First-principles data

Ca2CoTeO6 (space group #14)
functional: optPBE-vdW
calculated max. energy gap near E_F: 0.464 eV
calculated energy of the lowest unoccupied state relative to the highest occupied state: 0.464 eV

FeSi-type RuSi (space group P213), Li substituting for Si, 1 in 16
functional: LAK
calculated max. energy gap near E_F: 0.230 eV
calculated energy of the lowest unoccupied state relative to the highest occupied state: 0.000 eV
experiment: undoped RuSi (P213): band gap = 0.31 eV (activated resistivity)